Calculated properties

[DFT-HSE06] CdZrN2 (I41/amd), +1% uniaxial strain along [001]: cell parameter a = 4.531 angstrom, lattice parameter c = 10.09 angstrom, D_calc = 7.429 g/cc, mean NN distance = 2.231 angstrom, minimum distance from N to its nearest neighbors = 2.212 angstrom, longest N bond length in the first coordination shell = 2.287 angstrom
[DFT-HSE06] orthorhombic Ta4IrAg3 (Pmmm, No. 47): enthalpy of formation = 0.18 eV per atom
[vdW-DF-C09] orthorhombic LaSeCl (Pmmn, No. 59): CBM effective mass = 1.26 m_0
[DFT-HSE06] YMn3Ga9 (C2/m), on the lattice of YMn3Al9: electronic DOS in a window of about ±0.4 eV centered on the Fermi energy = 0.319 states/eV per atom, spin polarization around the Fermi energy = -25.91 %, maximum spin magnetic moment on a single atom = 3.473 μ_B
[DFT-r2SCAN] InAl3PAs3 (P3m1): cell parameter a = 4.037 angstrom, lattice parameter c = 13.34 angstrom, D_calc = 3.982 g/cc, mean NN distance = 2.466 angstrom
[PET-OMat-S (machine-learned potential)] rhombohedral Sn3Cu2AgS8 (R-3m, No. 166): modulus of rigidity (Hill average) = 14.54 GPa, Young's modulus E in the Hill approximation = 39.75 GPa, elastic stiffness coefficient c11 = 117.5 GPa, elastic stiffness coefficient c12 = 58.13 GPa, elastic stiffness coefficient c13 = 24.24 GPa, elastic stiffness coefficient c33 = 53.13 GPa
[MACE-MPA-0 (machine-learned potential)] tetragonal Zr3Pt4Sb2As2 (I-42m, No. 121): modulus of rigidity (Hill average) = 34.11 GPa, Young's modulus E in the Hill approximation = 92.97 GPa, elastic stiffness coefficient c11 = 155.3 GPa, elastic stiffness coefficient c12 = 82.51 GPa, elastic stiffness coefficient c13 = 100.7 GPa, elastic stiffness coefficient c33 = 138.9 GPa
[DFT-PBEsol] orthorhombic LaYPt4Ni6 (Immm, No. 71), treated as non-magnetic: cell parameter a = 5.084 angstrom, length of lattice vector b = 8.232 angstrom, lattice parameter c = 8.811 angstrom, D_calc = 12.25 g/cc, mean NN distance = 2.585 angstrom
[DFT-PBEsol] HgFe (P4/mmm), on the lattice of PtFe: magnetization M = 0.00 μB per atom
[rMS-RPBEl] LaMnIn5 (P4/mmm), +1% biaxial strain in the (100) plane: electronic DOS in a window of about ±0.2 eV centered on the Fermi energy = 0.543 states/eV per atom, spin polarization around the Fermi energy = -16.64 %, maximum spin magnetic moment on a single atom = 3.409 μ_B
[DFT-r2SCAN] full-Heusler Co2FeAl, biaxial ε∥ = +2.4%, (110) plane: electronic DOS in a window of about ±0.2 eV centered on the Fermi energy = 0.370 states/eV per atom, mean Fermi speed = 4.913 10⁵ m/s, spin polarization around the Fermi energy = 1.21 %, maximum spin magnetic moment on a single atom = 2.976 μ_B, orbital magnetic moment of the most magnetic element = 0.038 μ_B, E(ε) − E(0) = 16.88 meV atom⁻¹ [measured: CoFe0.5Al0.5 (Pm-3m): ordered moment = 2.68 μB (film, 10 nm, for Fe, 300 K, XMCD sum rules)]
[DFT-PBEsol] hexagonal ScAgZn4 (P63mc, No. 186): bulk modulus B = 99 GPa
[DFT-PBEsol] CdAlPS (R3m) (remark: without LO-TO splitting): highest optical phonon frequency at Γ = 420 cm⁻¹
[GFN1-xTB (tight binding)] trigonal Si5Ge6C (P3m1, No. 156), uniaxially strained by +1.5% along [0001]: E(ε) − E(0) = 1.947 meV atom⁻¹, uniaxial stress (+ tensile, − compressive) = 1.920 GPa
[DFT-PBEsol] orthorhombic ordered Cd0.6Mg0.4S0.8Se0.2 (Imm2, No. 44): calculated direct band gap = 0.794 eV
[PET-OMat-S (machine-learned potential)] CuAu-type copper indium disulfide, uniaxially strained by +1% along [110]: cell volume per atom = 21.8 Å3/atom [measured: unstrained CuInS2 (I-42d): volume = 21.04 Å³/atom (diffraction)]
[mBJ] theta-aluminum(III) oxide (remark: doubtful: the differences between the cells may be largely numerical noise or rounding): CBM effective mass = 0.43 m_0
[DFT-PBEsol] orthorhombic NiCuAl2 (Imm2, No. 44): cell volume per atom = 12.7 Å3/atom
[AM05] gamma''-NbNi3 (I4/mmm), +2% uniaxial strain along [001]: electronic DOS in a window of about ±0.2 eV centered on the Fermi energy = 0.430 states/eV per atom, mean Fermi speed = 3.913 10⁵ m/s
[GFN1-xTB (tight binding)] monoclinic ordered Zr0.25Ti0.75Se3 (Cm, No. 8), uniaxially strained by -0.5% along [100]: electronic DOS in a window of about ±0.4 eV centered on the Fermi energy = 0.635 states/eV per atom
[DFT-PBEsol] rhombohedral CsICl6 (R-3, No. 148), biaxial ε∥ = -4.5%, (0001) plane: median energy of optical transitions = 4.340 eV, average in-plane stress (tensile positive) = -1.462 GPa
[SevenNet-0 (machine-learned potential)] trigonal LaCeCu2Si2 (P-3m1, No. 164): enthalpy of formation = -0.61 eV per atom
[DFT (LDA)] triclinic C4H24Cl2N8NiO8S4 (P-1, No. 2): magnetization M = 0.04 μB per atom
[DFT-r2SCAN] orthorhombic V2MoO8 (Cmm2, No. 35): cell volume per atom = 13.0 Å3/atom [measured: volume = 13.18 Å³/atom (diffraction)]